Simulation summary

compound & symmetry & case & functional & remark & result & observed \\
\hline
Na5AgP6O18 & P1 & - & HSE06 & - & theoretical least direct gap 5.48 eV & - \\
magnesium telluride (MgTe) & #194 & (10$\bar{1}$2)-oriented surface & r2SCAN+rVV10 & - & surface energy 0.57 J/m² & - \\
BeGeN$_{2}$ & #33 & - & HSE06 & - & theoretical least direct gap 5.10 eV; theoretical band gap with spin-orbit coupling 5.09 eV; density 4.99 g/cm³; energy above competing phases -150 meV/atom & BeGeN2 (Pmc21): band gap 4.9 eV (powder, diffuse reflectance) \\
K$_{23}$Bi$_{9}$O$_{24}$ & #8 & - & r2SCAN+rVV10 & - & frequency of ²⁰⁹Bi's highest NQR line 427.4 MHz & - \\
(NH$_{4}$)$_{2}$PbBiTe$_{2}$F$_{3}$ & #160 & - & r²SCAN & - & formation energy -0.92 eV per atom & - \\
KBaYWO$_{6}$ & #216 & temperature: 300 & Boltzmann equation in PET-MAD, on a structure that the potential relaxed and DFT didn't & - & share of the lattice thermal conductivity that is tunnelling between modes at 300 K by the Boltzmann equation in a learned potential 11.94 %; share of the heat-carrying phonons' scattering that is by four-phonon collisions at 300 K by the Boltzmann equation in a learned potential 15.7 %; free path beyond which half of the heat is carried at 300 K by the Boltzmann equation in a learned potential 9.7 nm; lattice thermal conductivity along a at 300 K by the Boltzmann equation in a learned potential 3.72 W/(m K); lattice thermal conductivity along b at 300 K by the Boltzmann equation in a learned potential 3.72 W/(m K); lattice thermal conductivity along c at 300 K by the Boltzmann equation in a learned potential 3.72 W/(m K) & - \\
BaMgPd$_{2}$O$_{6}$ & #162 & - & HSE06 & - & theoretical least direct gap 3.66 eV & - \\
ZnPd$_{3}$Se$_{4}$ & #218 & - & r²SCAN & - & bulk modulus 100 GPa & - \\
CuO & P42/m & temperature: 300, grain: 50 & Boltzmann equation in r2SCAN+U & without scattering by spins & mean lattice thermal conductivity at 300 K by the Boltzmann equation in r2SCAN+U 24.47 W/(m K); lattice thermal conductivity in its worst direction at 300 K by the Boltzmann equation in r2SCAN+U 23.38 W/(m K); ratio of the best direction's lattice thermal conductivity to the worst's at 300 K by the Boltzmann equation in r2SCAN+U 1.07; mean lattice thermal conductivity in r2SCAN+U at 300 K in grains of 50 nm 10.0 W/(m K) & CuO (C2/c): thermal conductivity 17.65 W/(m K) (300 K) \\
Ag$_{2}$HgGeTeSe$_{3}$ & #8 & (11$\bar{1}$)-oriented surface & r2SCAN+rVV10 & perhaps lowered by a distortion & surface energy 0.38 J/m² & - \\
Na$_{4}$Tl$_{4}$Al$_{6}$Si$_{6}$O$_{24}$BrF & #3 & - & r²SCAN & - & formation energy -2.76 eV per atom & - \\
AgAuSe & #70 & - & r2SCAN+D4 & - & density 9.37 g/cm³; states at Fermi level 0.014 per eV per atom & - \\